Calculated properties

When Ge4Si5C3 (#156) is calculated with PBE+D3(BJ), the E_f is 0.73 eV per atom.
We ran PBE+D3(BJ) on ordered Hf0.5Zr0.5Cl4 (#2) (under biaxial strain of -2.4% in the (100) plane) and found that its average volume per atom is 26.9 Å3/atom.
When diamond (C) (-3% [001] uniaxial strain) is calculated with non-SCC DFTB (tight binding) (remark: without LO-TO splitting), the highest Γ-point phonon frequency is 1428 1/cm. Experiment gives unstrained C (diamond, Fd-3m) a highest zone-centre phonon of 1332.3 cm⁻¹ (Raman).
We ran SevenNet-l3i5 (machine-learned potential) on Pb4Nb2O9 (P-3m1) (remark: without LO-TO splitting) and found that its highest Γ-point phonon frequency is 800 1/cm.
When HfSn2SiO8 (C2/m) is calculated with r²SCAN, the mh* (harmonic average over directions) is 1.691 m_0.
We ran r²SCAN on CsCl-type CsBr (#221) (pressure: 4 GPa) and found that its electron band mass is 0.48 m_0.
When CuMn2SbSe4 (Cm) is calculated with PBEsol, the average volume per atom is 23.2 Å3/atom.
When Rh2NiCu2Al5 (#12) (-1.6% [010] uniaxial strain) is calculated with PBEsol, the unit-cell edge length a is 11.59 Å, the lattice constant b is 3.943 Å, the lattice constant c is 7.013 Å, the density is 6.421 g/cm3, the average nearest-neighbor distance ⟨dNN⟩ is 2.447 Å and the distance from rhodium to the closest atom in its first coordination shell is 2.495 Å.
When AgMnMo2O8 (#13) is calculated with PBE+U, the maximum spin magnetic moment on a single atom is 3.910 μB.
We ran PBE+D3(BJ) on CuGaCl4 (#12) and found that its average volume per atom is 21.1 Å3/atom. Measurements on CuGaCl4 (P-42c) find a volume of 24.90 Å³/atom (288 K, diffraction).
We ran PBEsol on Pb7S4Se3 (#166) (R-3m atomic arrangement with 14% mixed pairs) and found that its E_f is -0.55 eV per atom.
We ran HSE06 on H4CoO2BrCl (#8) (ferromagnetic configuration) and found that its calculated E_gap is 4.12 eV.
We ran rev-vdW-DF2 on ZrCl3 (P63/mcm) (+1.6% biaxial strain in the (0001) plane) (remark: doubtful: the k-points may have missed a band edge, or a crossing of bands) and found that its DOS within ~0.2 eV of EF is 0.259 states/eV per atom.
We ran r²SCAN on GaAl2N3 (#156) (remark: without LO-TO splitting) and found that its highest Γ-point phonon frequency is 796 1/cm.
When BaPbHf2O6 (#25) is calculated with SevenNet-0 (machine-learned potential), the G_VRH is 75.87 GPa, the Hill-averaged Young's modulus is 194.1 GPa, the ν_VRH is 0.279, the longitudinal wave velocity of the polycrystalline aggregate is 5.246 km s⁻¹, the S-wave velocity of the polycrystalline material is 2.905 km s⁻¹ and the Debye temperature ΘD from the average sound velocity is 393.1 K.
When In2PO5 (#2) (under biaxial strain of -1.5% in the (001) plane) is calculated with HSE06@PBE, the calculated E_gap is 3.52 eV.